DFT results

We ran PBE+U on Hg2Ni2OF6 (space group Fd-3m) and found that its volume is 13.2 Å³/atom. Experiment gives Hg2Ni2OF6 (Fd-3m) a volume of 12.51 Å³/atom (diffraction).
When monoclinic Ti3Mo5 (space group C2/m) is calculated with PET-MAD-S 1.6 (machine-learned potential), the volume is 15.9 Å³/atom.
When Hf4CN2 (space group I-4m2) (-1.5% uniaxial strain along [110]) is calculated with r2SCAN meta-GGA, the volume is 13.5 Å³/atom.
When GaAlP2 (space group P3m1) (+0.5% uniaxial strain along [0001]) is calculated with r2SCAN meta-GGA, the volume is 20.5 Å³/atom.
We ran DFT (PBE) on orthorhombic Fe4Co3Ni (space group Cmmm) and found that its volume is 11.6 Å³/atom.
When Ni (space group Fm-3m) (+1.6% uniaxial strain along [001]) is calculated with SCAN, the volume is 10.4 Å³/atom. Experimentally, unstrained Ni (Fm-3m) has a volume of 10.94 Å³/atom (293 K, diffraction).
We ran DFT (PBE) on ZnBi2O6 (space group P42/mnm) (+1% biaxial strain in the (001) plane) and found that its volume is 13.6 Å³/atom.
We ran DFT-LDA on orthorhombic IrCu2Al3 (space group Cmmm) (+3.6% biaxial strain in the (001) plane) and found that its volume is 13.1 Å³/atom.
We ran DFT (PBEsol) on theta-alumina (space group C2/m) and found that its volume is 9.5 Å³/atom. Experimentally, it has a volume of 9.37 Å³/atom (diffraction).
We ran DFT (PBEsol) on rock-salt cadmium sulfide (space group Fm-3m) and found that its volume is 19.6 Å³/atom. Experiment gives CdS (F-43m) a volume of 24.81 Å³/atom (diffraction).
When rhombohedral Fe5CuSe6 (space group R-3) (+1.5% biaxial strain in the (0001) plane) is calculated with DFT (PBE), the volume is 16.5 Å³/atom.
When CdZnTe2 (space group R3m) is calculated with DFT (PBE), the volume is 32.8 Å³/atom.
When GeSi6C6Sn (space group R3m) (+2% uniaxial strain along [11-20]) is calculated with DFT (PBE), the volume is 12.6 Å³/atom.
We ran PET-OMat-S (machine-learned potential) on cubic AlN (aluminum nitride) (space group F-43m) (-0.75% uniaxial strain along [111]) and found that its volume is 10.6 Å³/atom. Measurements on unstrained AlN (P63mc) find a volume of 10.43 Å³/atom (diffraction).
We ran DFT (PBE) on tetragonal BaCdBiF (space group P4/nmm) (+1% uniaxial strain along [001]) and found that its volume is 27.8 Å³/atom.
We ran GFN1-xTB (tight binding) on orthorhombic C2Si5 (space group Imma) and found that its volume is 20.0 Å³/atom.
We ran SevenNet-l3i5 (machine-learned potential) on MgNb2O6 (space group P42/mnm) and found that its volume is 11.9 Å³/atom. In the lab, MgNb2O6 (Pbcn) shows a volume of 11.31 Å³/atom (diffraction).
When SiGe7 (space group Amm2) (+1% uniaxial strain along [010]) is calculated with PET-MAD-S 1.6 (machine-learned potential), the volume is 22.6 Å³/atom.
We ran DFT (PBEsol) on monoclinic WV3Si2Ge2 (space group Pm) and found that its volume is 13.9 Å³/atom.
We ran DFT (PBE) on monoclinic Ta3Nb2C5 (space group C2/m) (-2.4% biaxial strain in the (001) plane) and found that its volume is 10.9 Å³/atom.
We ran PBE+D3(BJ) on hexagonal WMoSe4 (space group P-6m2) and found that its volume is 19.8 Å³/atom.
When monoclinic Ti5S8 (space group C2/m) is calculated with SevenNet-0 (machine-learned potential), the volume is 18.2 Å³/atom.
We ran revPBE on BC8 silicon and found that its volume is 18.9 Å³/atom. Measurements on it find a volume of 18.26 Å³/atom (diffraction).
When monoclinic BiSbSe3 (space group C2/m) is calculated with PBE+D3(BJ), the volume is 26.6 Å³/atom.
We ran DFT (PBE) on farringtonite Mg3P2O8 and found that its volume is 12.6 Å³/atom. Measurements on it find a volume of 12.18 Å³/atom (diffraction).
When hexagonal TaNbS4 (space group P-6m2) is calculated with PBE+D3(BJ), the volume is 18.8 Å³/atom.
We ran GFN1-xTB (tight binding) on orthorhombic GeSi3 (space group Pmn21) (+0.75% biaxial strain in the (001) plane) and found that its volume is 22.7 Å³/atom.
When cubic ZrSiO4 (zirconium silicate) (space group F-43m) is calculated with PET-OMat-S (machine-learned potential), the volume is 23.8 Å³/atom. In the lab, ZrSiO4 (I41/amd) shows a volume of 10.97 Å³/atom (diffraction).
When tetragonal AlTaCo6 (space group P4/mmm) is calculated with SevenNet-l3i5 (machine-learned potential), the volume is 11.8 Å³/atom.
We ran DFT (PBE) on BaCaHf2O6 (space group I-42m) and found that its volume is 14.0 Å³/atom.
When hexagonal TaNbN2 (space group P-6m2) is calculated with DFT (PBE), the volume is 10.9 Å³/atom.
When trigonal GaAlNAs (space group P3m1) (+1% biaxial strain in the (0001) plane) is calculated with DFT (PBE), the volume is 17.2 Å³/atom.